First-principles data

crystal; symmetry; system; method; remark; electron work function [eV]; lab value
Mo2W2Nb; Cm; (010)-oriented surface, 9.0 Å thick film; DFT-PBE; -; 4.57; -
TiHfCN; R3m; (11-20) surface, 7.9 Å film; DFT-r2SCAN; -; 3.21; -
TiSSe; P3m1; nanosheet, number of layers: 2; PBE+D3(BJ); doubtful; 5.52; -
FeLiP; P4/nmm; (100)-oriented surface, 7.3 Å thick film; rSCAN; doubtful; 4.37; -
LaMg3; Fm-3m; (110)-oriented surface, 5.3 Å thick film; DFT-PBEsol; -; 3.40; -
NbO2; P6_3/mmc; nanosheet, number of layers: 3; DFT-PBE; -; 7.48; -
WZrSi2; Pmc21; (010) surface, 10.0 Å film; r2SCAN+SOC; -; 3.46; -
3R-NbSe2; -; nanosheet, number of layers: 4; PBE+D3(BJ); -; 5.55; NbSe2 (P63/mmc): work function 5.9 eV
ordered Ta0.25Nb0.75; -; (110)-cut slab, approximately 12 Å thick; DFT-PBE; -; 4.59; -
Ru2Cu3Al5; C2/m; (110) surface, 7.9 Å film; DFT-r2SCAN; -; 4.54; -
B20 NiSi; -; (001)-oriented surface, 6.7 Å thick film; DFT-PBEsol; -; 4.67; NiSi (Pnma): work function 4.84 eV
HfTiN; Cmmm; (010) surface, 3.7 Å film; DFT-PBEsol; -; 3.78; -
Ru; Fm-3m; (110)-oriented surface, 13.2 Å thick film; DFT (LDA); -; 4.71; Ru (hcp, P63/mmc): work function 4.7 eV
TiN; -; (001)-oriented surface, 10.6 Å thick film; DFT-PBE; -; 2.92; TiN (Fm-3m): work function 3.75 eV
FeTeS; Pmn2_1; (100)-oriented surface, 7.2 Å thick film; DFT-PBE; doubtful; 4.67; -
AlAuNi2Sb2; R3m; (11-20)-oriented surface, 4.2 Å thick film; DFT-PBEsol; -; 4.71; -
graphite (C); P6_3/mmc; nanosheet, number of layers: 2; DFT (LDA); doubtful; 4.53; C (graphene, P63/mmc): work function 4.6 eV (monolayer)
GeBi2Se4; R3m; sheet, 2 layers; LAK; doubtful; 5.87; -
ordered Ga0.5Al0.5; R-3m; (10-10)-oriented surface, 10.0 Å thick film; RPBE; -; 3.85; -
AlRu; -; (110)-cut slab, approximately 11 Å thick; r2SCAN+SOC; -; 4.77; -
TaP; P-6m2; (11-20)-oriented surface, 9.9 Å thick film; DFT (LDA); -; 4.40; -
PtNi2; I4/mmm; (100) surface, 5.3 Å film; DFT (LDA); -; 5.48; -
ordered W0.5Mo0.5Si2; C2/m; (100)-oriented surface, 15.7 Å thick film; DFT-PBEsol; -; 4.59; -
ordered MnSe0.5Te0.5; P4mm; nanosheet, 1 monolayer; rev-vdW-DF2; doubtful; 4.22; -